Computed values

[PET-OMat-S (machine-learned potential)] orthorhombic CuCrSnS₄ (space group Imma, No. 74), under +4.5% shear between [100] and [001]: energy relative to the unstrained structure = 5.783 meV atom⁻¹, shear stress σs = 2.108 GPa
[PBEsol] orthorhombic Ru₃Co (space group Imm2, No. 44), +3% uniaxial strain parallel to [010]: unit-cell parameter a = 2.638 Å, b-axis length = 8.565 Å, c = 4.517 Å, mass per unit volume = 11.79 g/cm^3, nearest-neighbor distance averaged over all atoms = 2.601 Å, shortest Co–neighbor distance in the first coordination shell = 2.597 Å
[MACE-MPA-0 (machine-learned potential)] cubic Mg₇Ta (space group Fm3̄m, No. 225): isotropic shear modulus μ (Hill approximation) = 24.50 GPa, polycrystalline Young's modulus (Hill) = 63.39 GPa, elastic constant C11 = 63.90 GPa, elastic constant C12 = 44.83 GPa, elastic constant C44 = 45.15 GPa
[PBEsol0] tetragonal TiO₂ (space group P4₂/mnm, No. 136), using the HfO₂ cell parameters: theoretical E_gap = 3.62 eV; vs measured: unstrained TiO2 (rutile, P42/mnm): band gap 3.05 eV (298 K)
[PBE+rVV10L] cubic WO₃, +1.6% equibiaxial strain in (110), other strain components zero (remark: without LO-TO splitting): ω_max(Γ) = 543 cm^-1
[rSCAN] NbSe2, sheet, +2.4% uniaxial strain in its plane, at right angles to a shortest lattice vector: near-Fermi-level density of states (DOS, window half-width ≈ 0.2 eV) = 0.869 states/eV per atom
[r2SCAN] Pt2Cu3Al5 (space group P4/mmm), -0.75% biaxial strain in the (001) plane: volume per atom = 13.5 A^3/atom
[r²SCAN+rVV10] B1 ZrC: near-Fermi-level density of states (DOS, window half-width ≈ 0.2 eV) = 0.134 states/eV per atom, isotropic shear modulus μ (Hill approximation) = 174.8 GPa, polycrystalline Young's modulus (Hill) = 419.8 GPa, elastic constant C11 = 486.2 GPa, elastic constant C12 = 107.8 GPa, elastic constant C44 = 165.8 GPa; vs measured: shear modulus 172 GPa (single crystal, 298 K, carbon-deficient, C/Zr 0.94-0.89), Young's modulus 388 GPa (cubic, NaCl-type), C11 472 GPa (single crystal, 298 K, carbon-deficient, ZrC0.89 to ZrC0.94), C12 98.7 GPa (single crystal, 298 K, carbon-deficient, ZrC0.89 to ZrC0.94), C44 159.3 GPa (single crystal, 298 K, carbon-deficient, ZrC0.89 to ZrC0.94)
[PBE] tetragonal Ta₂Co (space group I4/mcm, No. 140): near-Fermi-level density of states (DOS, window half-width ≈ 0.2 eV) = 0.834 states/eV per atom
[r2SCAN] hcp Lu, +2% biaxial strain parallel to (0001): near-Fermi-level density of states (DOS, window half-width ≈ 0.2 eV) = 1.671 states/eV per atom, average Fermi velocity = 3.021 10⁵ m/s, energy relative to the unstrained structure = 6.309 meV atom⁻¹, ⟨σ∥⟩ (tension positive) = 2.105 GPa
[PET-OMAD-S (machine-learned potential)] tetragonal TiCo₂Al₂ (space group I4mm, No. 107), -2% uniaxial strain parallel to [100]: volume per atom = 12.3 A^3/atom
[PBEsol] ZrO2 (space group P42/nmc), +2% uniaxial strain along [110] (remark: without LO-TO splitting): ω_max(Γ) = 636 cm^-1; vs measured: unstrained ZrO2 (tetragonal, P42/nmc): highest zone-centre phonon 648 cm⁻¹ (powder, Raman spectroscopy)
[PBEsol] Bi₂InSbTe₆, isolated sheet, isotropic in-plane strain of +2% (remark: doubtful): ionization potential (IP) = 5.29 eV
[r2SCAN] tetragonal TaWC₂ (space group P4/mmm, No. 123), +1.2% biaxial strain parallel to (001) (remark: doubtful): energy relative to the unstrained structure = 8.089 meV atom⁻¹
[r2SCAN] ZrPI, isolated sheet, isotropic in-plane strain of +1%: average electron effective mass = 0.66 mₑ
[GW (G0W0 from PBE)] CuAu-ordered Ga₂PAs: theoretical E_gap = 1.67 eV; vs measured: Ga2PAs (alloy, F-43m): band gap 2.0 eV (300 K)
[PBE] trigonal YLiOSe (space group P3m1, No. 156) (remark: without LO-TO splitting): ω_max(Γ) = 476 cm^-1
[PET-OMat-S+D3(BJ) (machine-learned potential)] monoclinic Zn₂GeP₂Cl₂ (space group C2, No. 5) (remark: without LO-TO splitting): ω_max(Γ) = 414 cm^-1
[PBEsol] orthorhombic W₂GeSi₃ (space group Amm2, No. 38), -3% biaxial strain parallel to (100): unit-cell parameter a = 4.613 Å, b-axis length = 4.430 Å, c = 7.667 Å, mass per unit volume = 11.12 g/cm^3, nearest-neighbor distance averaged over all atoms = 2.542 Å, shortest W–neighbor distance in the first coordination shell = 2.538 Å
[r2SCAN] cubic NaI (space group Fm3̄m, No. 225), -3% uniaxial strain parallel to [111]: volume per atom = 33.4 A^3/atom; vs measured: unstrained NaI (Fm-3m): volume 33.90 Å³/atom (diffraction)
[PET-MAD-S 1.6 (machine-learned potential)] rutile WO2 (space group P42/mnm): volume per atom = 11.0 A^3/atom; vs measured: WO2 (P21/c): volume 11.09 Å³/atom (diffraction)
[AM05] cubic RuSi₂ (space group Fm3̄m, No. 225), using the NiSi₂ cell parameters: lowest q = 0 optical phonon frequency ν_opt (minus sign if imaginary) = 370.2 cm^-1
[PBEsol] O₃Br, isolated sheet: theoretical E_gap = 0.92 eV
[LAK] orthorhombic TaNb₂ (space group Fmmm, No. 69), -2.4% biaxial strain parallel to (001): near-Fermi-level density of states (DOS, window half-width ≈ 0.2 eV) = 1.325 states/eV per atom, average Fermi velocity = 4.897 10⁵ m/s